Simulation summary

Calculations on GeSiO₄ [P6₃, hexagonal] (+1.5% uniaxial strain parallel to [0001]) with rigid-ion Morse (force field) (remark: doubtful) yield an atomic volume of 19.0 Å3/atom.
Calculations on TaNbP₂O₁₀ [Pm, monoclinic] with r²SCAN yield an atomic volume of 12.8 Å3/atom.
In the lab, ZrGeO4 (I41/a) shows a volume of 10.41 Å³/atom (diffraction). With PBE, we obtain for ZrGeO₄ [P4/nbm, tetragonal] an atomic volume of 10.6 Å3/atom.
Calculations on L11 PtCu [R-3m] (-1% biaxial strain in the (0001) plane) with EAM (force field) yield an atomic volume of 12.7 Å3/atom.
Calculations on BAl₃As₄ [Amm2, orthorhombic] (under biaxial strain of +3% in the (100) plane) with PBEsol yield an atomic volume of 21.4 Å3/atom.
Calculations on Ti₃AlC₂ [P6₃/mmc, hexagonal] (+3% uniaxial strain parallel to [0001]) with PBE yield an atomic volume of 13.0 Å3/atom.
Calculations on KScHf2O6 [Amm2] with PBE yield an atomic volume of 14.0 Å3/atom.
As measured, GeO2 (P42/mnm) has a volume of 9.26 Å³/atom (diffraction). With PBE+D3(BJ), we obtain for rutile GeO₂ [P4₂/mnm, tetragonal] an atomic volume of 9.6 Å3/atom.
Calculations on LiSbSe₂ [Cm, monoclinic] with LDA yield an atomic volume of 22.3 Å3/atom.
With vdW-DF-cx, we obtain for MgZn₃O₄ [Amm2, orthorhombic] (-2.4% uniaxial strain parallel to [010]) an atomic volume of 11.9 Å3/atom.
In the lab, SrNbO3 (Pnma) shows a volume of 13.07 Å³/atom (diffraction). Calculations on SrNbO3 [P4/mbm] with MACE-MPA-0 (machine-learned potential) yield an atomic volume of 13.5 Å3/atom.
Calculations on TiZn [Pm3̄m, cubic] (at a pressure of 9 GPa) with PBE yield an atomic volume of 14.5 Å3/atom.
When unstrained H3TeCCl3 (P21/c) is measured, the volume is 18.84 Å³/atom (diffraction). Calculations on H₃TeCCl₃ [P2₁/c, monoclinic] (+2% uniaxial strain parallel to [010]) with PET-MAD-S 1.6+D3(BJ) (machine-learned potential) yield an atomic volume of 18.9 Å3/atom.
With PBE, we obtain for Hf₃FePd₂Ga₃ [P6̄, hexagonal] an atomic volume of 16.7 Å3/atom.
With Tersoff (force field), we obtain for Si₇C [P3m1, trigonal] (+1.6% uniaxial strain parallel to [112̄0]) an atomic volume of 17.6 Å3/atom.
Calculations on Cs₃Bi [Fm3̄m, cubic] with LDA yield an atomic volume of 44.9 Å3/atom.
With PBE, we obtain for ZnCdRh4O8 [F-43m] an atomic volume of 12.1 Å3/atom.
With PET-MAD-S 1.6 (machine-learned potential), we obtain for CoCdB₂ [Amm2, orthorhombic] (at a pressure of 7.5 GPa) an atomic volume of 10.3 Å3/atom.
Calculations on Heusler MnCo2Sb [Fm-3m] with PET-OMat-S (machine-learned potential) yield an atomic volume of 13.5 Å3/atom.
With GFN1-xTB (tight binding), we obtain for Ga₅P₃As₂ [R3m, rhombohedral] an atomic volume of 23.0 Å3/atom.
With PBEsol, we obtain for CoPt2Ni3 [Cm] (+0.8% biaxial strain in the (100) plane) an atomic volume of 12.3 Å3/atom.
With EAM (force field), we obtain for NiCu3 [C2/m] (+2.25% biaxial strain in the (001) plane) an atomic volume of 11.9 Å3/atom.
Calculations on HfVZr₂S₈ [C2/m, monoclinic] with PBE yield an atomic volume of 22.3 Å3/atom.
With SevenNet-l3i5 (machine-learned potential), we obtain for La₂ScIn₉ [P3̄m1, trigonal] (under biaxial strain of +1% in the (0001) plane) an atomic volume of 26.4 Å3/atom.